First-principles data

HfTiSnSiO8 in I-4m2
functional: SevenNet-0 (machine-learned potential)
mean atomic volume: 12 Å³/atom

Pb2HfSnO6 in P4/mmm, at 5 GPa
functional: GGA-PBEsol
mean atomic volume: 13 Å³/atom

Cd2Hg2S3Te in P3m1
functional: Stillinger-Weber (force field)
mean atomic volume: 27 Å³/atom

PtNi3Si4 in Cmc21, +0.8% uniaxial strain along [010]
functional: GGA-PBE
mean atomic volume: 13 Å³/atom

C15 ZrZn2 in Fd-3m
functional: optB88-vdW
mean atomic volume: 16 Å³/atom
experiment: volume 16.86 Å³/atom (diffraction)

WMoO2S2 in P-6m2
functional: PBE+D3(BJ)
mean atomic volume: 14 Å³/atom

cubic double perovskite Sr2GaSbO6
functional: GGA-PBEsol
mean atomic volume: 12 Å³/atom

TiNbMo2 in C2/m
functional: PET-OMat-S (machine-learned potential)
mean atomic volume: 16 Å³/atom

PdNi3Al4 in P4/mmm
functional: rVV10
mean atomic volume: 13 Å³/atom

Sc3Ga2N5 in I4/mmm
functional: PET-MAD-S 1.6 (machine-learned potential)
mean atomic volume: 11 Å³/atom

AlCo3 in P-6m2, at 20 GPa
functional: GGA-PBEsol
mean atomic volume: 10 Å³/atom

RbNa5S6 in Amm2, +3% biaxial strain in the (010) plane
functional: WC
mean atomic volume: 25 Å³/atom

B2 AlRu
functional: GGA-PBE
mean atomic volume: 14 Å³/atom
experiment: volume 13.39 Å³/atom (diffraction)

WMo3S8 in Pmm2
functional: PET-OMAD-S+D3(BJ) (machine-learned potential)
mean atomic volume: 16 Å³/atom

SiO2 in I41/amd, -2.4% uniaxial strain along [100]
functional: non-SCC DFTB (tight binding)
mean atomic volume: 8 Å³/atom
experiment: unstrained SiO2 (P3221): volume 12.54 Å³/atom (diffraction)

Pd3P2S8 in P-3m1, +3% uniaxial strain along [1-100]
functional: PBE+D3(BJ)
mean atomic volume: 23 Å³/atom
experiment: unstrained Pd3P2S8 (P-3m1): volume 22.54 Å³/atom (diffraction)

Ag2AlGaSe4 in I-4
functional: DFT-LDA
mean atomic volume: 24 Å³/atom

ZrSi4C3Ge2 in R3m, at 3 GPa
functional: DFT-LDA
mean atomic volume: 13 Å³/atom

Pt4Bi7Sb in R3
functional: PET-MAD-S 1.6 (machine-learned potential)
mean atomic volume: 25 Å³/atom

Sn4Hg2Se3Te3 in P2/m, at 4 GPa
functional: GGA-PBEsol
mean atomic volume: 26 Å³/atom

CsKGe2Cl6 in P4/mmm
functional: GGA-PBEsol
mean atomic volume: 28 Å³/atom

CrWN2 in P-3m1
functional: GGA-PBEsol
remark: doubtful
mean atomic volume: 9 Å³/atom

2H-WSe2, -1.2% biaxial strain in the (0001) plane
functional: optB88-vdW
mean atomic volume: 21 Å³/atom
experiment: unstrained WSe2 (P63/mmc): volume 20.15 Å³/atom (diffraction)

RuTaO4 in Cmmm
functional: GGA-PBE
mean atomic volume: 11 Å³/atom

HfSi3O8 in C2, at 9 GPa
functional: MACE-MPA-0 (machine-learned potential)
mean atomic volume: 10 Å³/atom

LaTiGe3 in P63/mmc
functional: MACE-MPA-0 (machine-learned potential)
mean atomic volume: 21 Å³/atom

Cu2Ta2P3Cl3 in Amm2
functional: MACE-MPA-0 (machine-learned potential)
mean atomic volume: 18 Å³/atom

Sc3BSn in Pm-3m
functional: revTPSS
mean atomic volume: 20 Å³/atom
experiment: volume 19.10 Å³/atom (diffraction)

HgZnS2 in R3m
functional: DFT-LDA
mean atomic volume: 22 Å³/atom

AlB7Sb8 in Pmm2
functional: optB88-vdW
mean atomic volume: 25 Å³/atom

CsGaOS in Pmm2
functional: GGA-PBE
mean atomic volume: 24 Å³/atom

cubic SrTiO3 in Pm-3m, +3% uniaxial strain along [111]
functional: rigid-ion Morse (force field)
mean atomic volume: 12 Å³/atom
experiment: unstrained SrTiO3 (Pm-3m): volume 11.85 Å³/atom (diffraction)